{"compound": "monoclinic FePt2Pd6", "space_group": "C2/m, no. 12", "method": "AM05", "net moment [μB per atom]": 0.55}
{"compound": "orthorhombic FeMoO3F2", "space_group": "Cmcm, no. 63", "method": "PBE+U", "net moment [μB per atom]": 0.00}
{"compound": "tetragonal CoNi5", "space_group": "P4/mmm, no. 123", "system": "+1.5% biaxial (001) strain at constant perpendicular cell length", "method": "r2SCAN meta-GGA", "net moment [μB per atom]": 0.93}
{"compound": "B2 CoFe", "space_group": "Pm-3m", "system": "-0.8% uniaxial strain along [001]", "method": "rVV10", "net moment [μB per atom]": 2.25, "lab value": "unstrained CoFe (ordered CsCl type, Pm-3m): saturation moment per atom = 2.5 μB (298 K, atomically ordered, approximate value)"}
{"compound": "monoclinic La2NiPtO6", "space_group": "C2/m, no. 12", "system": "parallel magnetic moments", "method": "HSE06 hybrid DFT", "net moment [μB per atom]": 0.20}
{"compound": "BaCeGe2", "space_group": "Cmcm", "method": "r2SCAN meta-GGA", "net moment [μB per atom]": 0.44}
{"compound": "NaTbO2", "space_group": "R-3m", "method": "GGA-PBEsol", "net moment [μB per atom]": 1.50}
{"compound": "rhombohedral Fe8Al3", "space_group": "R-3m, no. 166", "system": "FM ordering", "method": "OFR2", "net moment [μB per atom]": 1.53}
{"compound": "Fe3Ir4Si", "space_group": "I4/mmm", "method": "GGA-PBEsol", "remark": "not the ground state", "net moment [μB per atom]": 1.02}
{"compound": "trigonal CoCu", "space_group": "P-3m1, no. 164", "method": "GGA-PBEsol", "net moment [μB per atom]": 0.80}
{"compound": "tetragonal Tm2PdPtAs2", "space_group": "P-4m2, no. 115", "method": "r2SCAN meta-GGA", "net moment [μB per atom]": 0.60}
{"compound": "cubic CrMn2Co", "space_group": "Fm-3m, no. 225", "system": "+2.4% biaxial (110) strain at constant perpendicular cell length", "method": "r2SCAN meta-GGA", "net moment [μB per atom]": 2.81}
{"compound": "orthorhombic IrCuO4", "space_group": "Cmmm, no. 65", "method": "HISS", "net moment [μB per atom]": 0.33}
{"compound": "MnCo2Ge", "space_group": "Fm-3m", "system": "+1.5% biaxial strain in the (001) plane", "method": "PBEsol+SOC", "net moment [μB per atom]": 1.25, "lab value": "unstrained MnCo2Ge (Fm-3m): saturation moment per atom = 1.232 μB"}
{"compound": "RuPt4Ni3", "space_group": "I4/mmm", "method": "WC", "net moment [μB per atom]": 0.33}
{"compound": "RhCo5Ni4", "space_group": "P3m1", "method": "GGA-PBEsol", "net moment [μB per atom]": 1.14}